DFT results

| crystal | space group | case | theory | calculated minimum direct band gap [eV] | experiment |
|---|---|---|---|---|---|
| Zr3TiS8 | Pmm2 | - | GGA-PBEsol | 0.571 | - |
| trigonal Al3NP2 | #156 | - | B3LYP | 1.461 | - |
| cubic LuBaNa3Se4 | #215 | +0.5% uniaxial strain along [001] | HSE06@PBE | 3.423 | - |
| HBr | I4mm | - | GW (G₀W₀@PBE) | 7.070 | - |
| monoclinic SiO2 (silicon(IV) oxide) | #9 | +3% uniaxial strain along [010] | HSE06 hybrid DFT | 7.248 | unstrained SiO2 (P42/mnm): optical gap 8.75 eV (single crystal, 290 K, optical absorption threshold) |
| Al2B2N3P | Pmm2 | at 1 GPa | HSE06@PBE | 2.699 | - |
| wurtzite ZnO | P63mc | +1.5% biaxial strain in the (0001) plane | B3LYP | 2.891 | unstrained ZnO (P63mc): band gap 3.2 eV (bulk) |
| LiNbO3-type lithium metatantalate | - | +1.2% biaxial strain in the (11-20) plane | HSE06@PBE | 5.649 | unstrained LiTaO3 (R3c): smallest direct gap 4.9 eV (298 K) |